Computed values

We ran r2SCAN meta-GGA on Ca3MgIn2 [Cmmm] and found that its bulk modulus is 34 GPa.

When a dilute Rh dopant in MnCo8 [I4/mmm] is calculated with r2SCAN meta-GGA, the Rh solution enthalpy is -0.33 eV, the heat of solution of rhodium at its solubility limit is 0.06 eV and the change in supercell volume due to one Rh atom is 1.7 Å^3.

We ran r2SCAN meta-GGA on L12 TaCo3 (no spin) and found that its V/N is 11.7 A^3/atom. As measured, TaCo3 (Pm-3m) has a volume of 12.36 Å³/atom (diffraction).

We ran r2SCAN+rVV10 on the (100) surface plane of K2Zn5As4 [Cmcm] and found that its surface energy is 0.54 J m-2.

We ran r2SCAN+rVV10, against HSE06's band edges on S vacancy in CdAl4As4S [R3m] and found that its donor level below the CBM is 2.12 eV, its acceptor level above the VBM is 1.83 eV and its ionisation energy of the defect's deepest level with respect to the closer band edge is 0.41 eV.

We ran HSE06 hybrid DFT on pyrite-type GeN2 [Pa-3] and found that its computed direct band gap is 4.38 eV and its computed band gap including spin-orbit coupling is 3.86 eV.

When the (0001) surface plane of Sr3ZnNb2O9 [P-3m1] is calculated with r2SCAN meta-GGA (remark: perhaps lowered by a distortion), the surface energy is 1.13 J m-2.

When Sr2N [R-3m] is calculated with r2SCAN+rVV10, the mass density is 3.57 g/cc, the E_hull (compound itself excluded from the hull) is -94 meV/atom, the cohesive energy is 3.62 eV atom⁻¹ and the density of states at the Fermi energy is 0.29 per eV per atom. In the lab, it shows a density of 3.547 g/cm³ (X-ray).

When NiGeSb [P21/c] is calculated with r2SCAN+rVV10, the V/N is 17.8 A^3/atom.

We ran BEEF-vdW, on RPBE's structures on the (101) surface plane of Ti2CN [P4/mmm] (slab: large) and found that its adsorption energy ΔE_ads of OH calculated with the BEEF-vdW functional is -2.66 eV.

We ran r2SCAN+rVV10 on the (011) surface plane of SrGa2Te2Se2 [Cccm] and found that its surface energy is 0.32 J m-2.

When the (001) surface plane of YPd2Cu2Ag [Imm2] is calculated with r2SCAN meta-GGA, the surface energy is 1.53 J m-2.

When Li16Tl15Zn16NiS32 [P1] is calculated with r2SCANh (remark: the magnetic order is undecided), the net magnetization is 0.01 μB per atom.

We ran RPBE on the (110) surface plane of ScWTc2 [Fm-3m] and found that its Ead of H using RPBE is -0.81 eV, its Ead of S using RPBE is -3.15 eV and its ΔE_H* − ΔE_S* (RPBE) is 2.34 eV.

We ran the study of adsorption in HSE06+D4 (starting from r2SCAN's structures) on the (001) surface plane of TaWB2 [Amm2] and found that its oxygen adsorption energy E_ads at the HSE06-D4 level is -0.804 eV.

When Zn4V2O9 [P21] is calculated with HSE06 hybrid DFT, the computed direct band gap is 4.27 eV, the mass density is 4.60 g/cc and the E_hull (compound itself excluded from the hull) is 17 meV/atom.

When CaHfN2 [R-3m] (no spin) is calculated with r2SCAN meta-GGA, the V/N is 13.0 A^3/atom.

When Pd2Sb [I4/mmm] is calculated with r2SCAN meta-GGA, the elastic shear modulus is 20 GPa and the modulus of elasticity in tension is 57 GPa.

When Mg4Hf12N15H [I4/mmm] (no spin) is calculated with r2SCAN meta-GGA, the mass density is 11.23 g/cc, the cohesive energy is 6.60 eV atom⁻¹ and the density of states at the Fermi energy is 0.184 per eV per atom.

We ran HSE06 hybrid DFT on BaIn4Te7 [Pmn21] and found that its computed direct band gap is 1.59 eV and its computed band gap including spin-orbit coupling is 1.37 eV.

When Ta2P4O15 [P21] is calculated with HSE06 hybrid DFT, the computed bandgap energy is 5.84 eV.

We ran r2SCAN meta-GGA on Sr3Si2 [P43212] and found that its formation energy from the elements is -0.46 eV atom⁻¹.

We ran band alignment in G0W0 (on r2SCAN's bands) on the (010) surface plane of Ga(SH)S [Pca21] and found that its ionisation energy of the most stable surface (G₀W₀) is 7.71 eV and its EA (G0W0) is 3.56 eV.

When MnCo5Ga2 [I4/mmm] is calculated with r2SCAN meta-GGA (remark: the magnetic order is undecided), the maximum local moment m_max is 3.26 μ_B, the magnetization is 1.31 T, the magnitude of the spin polarization at the Fermi level is 40 % and the E(lowest non-FM order) − E(FM) is 4 meV per magnetic atom.

When Al2SnO5 [Cmcm] is calculated with r2SCAN meta-GGA, the electronic part of the relative permittivity (εel) is 3.25, the lowest zone-center optical phonon frequency is 125 cm-1 and the highest phonon frequency at Γ with the non-analytical term correction is 917 cm-1.

When LiInSi2O6 pyroxene is calculated with HSE06 hybrid DFT, the net magnetization is 0.00 μB per atom.

We ran optB86b-vdW on MoSeS [P-3m1] and found that its net magnetization is 0.00 μB per atom.

When ZnSn2As3 [Cc] is calculated with r2SCAN meta-GGA, the net magnetization is 0.00 μB per atom.

When Li2Mg6Cu [P-62m] is calculated with r2SCAN meta-GGA, the computed bandgap energy is 0.00 eV.

We ran r2SCAN meta-GGA on Ti16AlSi31 [C2] and found that its net magnetization is 0.00 μB per atom.

When SmGaTe2 [P21/m] is calculated with r2SCAN meta-GGA, the formation energy from the elements is -1.14 eV atom⁻¹.

When Bi2Sn2Te5 [P-3m1] is calculated with r2SCAN+rVV10, the V/N is 33.7 A^3/atom.